First-principles data

1. CdHgTe$_{2}$ [P$\bar{4}$m2]: PET-OMat-S (machine-learned potential) B$_{0}$ 33 GPa
2. N$_{6}$Sc$_{5}$Y [P$\bar{3}$m1]: MACE-MPA-0 (machine-learned potential) B$_{0}$ 183 GPa
3. HgY [Pm$\bar{3}$m], on the lattice of MgY: PBE B$_{0}$ 50 GPa
4. AlN$_{2}$Y [P3m1]: MACE-MPA-0 (machine-learned potential) B$_{0}$ 180 GPa
5. BiRuFe2O6 [R3]: CHGNet 0.3.0 (machine-learned potential) B$_{0}$ 97 GPa
6. Si2As2O [Cmc21]: PBE B$_{0}$ 32 GPa
7. Cu$_{3}$S$_{4}$Zn [P3m1]: MACE-MPA-0 (machine-learned potential) B$_{0}$ 73 GPa
8. Fe$_{3}$Sn [Fm$\bar{3}$m]: PBE B$_{0}$ 144 GPa
9. O$_{4}$TiZr [Cmmm], at 5 GPa: MACE-MPA-0 (machine-learned potential) B$_{0}$ 227 GPa; vs measured: O4TiZr (columbite-type (alpha-PbO2), disordered cations, Pbcn): bulk modulus = 144 GPa (ceramic, 300 K, high-pressure x-ray diffraction)
10. CGaGeTa [R3m]: PET-OMAD-S (machine-learned potential) B$_{0}$ 121 GPa
11. Au$_{3}$Pd$_{3}$Sn$_{2}$ [Pm]: PET-OMat-S (machine-learned potential) B$_{0}$ 119 GPa
12. rock-salt HfB [Fm-3m]: PET-OMat-S (machine-learned potential) B$_{0}$ 141 GPa
13. β-trilithium antimonide: PBE B$_{0}$ 33 GPa
14. C$_{2}$MoSi [P3m1]: PET-OMat-S (machine-learned potential) B$_{0}$ 206 GPa
15. AuInO2 [R-3m]: LDA B$_{0}$ 148 GPa
16. Ba2YNi4O8 [Cmmm]: MACE-MPA-0 (machine-learned potential) B$_{0}$ 106 GPa
17. BGaP$_{2}$ [P$\bar{6}$m2]: LDA B$_{0}$ 56 GPa
18. L12 Fe$_{3}$Ga: MACE-MPA-0 (machine-learned potential) B$_{0}$ 142 GPa
19. Mg$_{4}$Se$_{5}$Zn [I4/m]: PBE B$_{0}$ 63 GPa
20. trigonal Te [P3121]: PBE B$_{0}$ 21 GPa; vs measured: bulk modulus = 23 GPa (298 K)
21. BaCa2F6 [P-3m1]: PBEsol B$_{0}$ 74 GPa
22. C$_{5}$Si$_{3}$W$_{2}$ [R3m]: PET-OMAD-S (machine-learned potential) B$_{0}$ 230 GPa
23. Sb2SeTe2 [R3m]: LDA B$_{0}$ 51 GPa; vs measured: Sb2SeTe2 (R-3m): bulk modulus = 44 GPa (powder, high-pressure X-ray diffraction)
24. AlN$_{8}$Sc$_{3}$Y$_{4}$ [P2/m]: PET-OMat-S (machine-learned potential) B$_{0}$ 168 GPa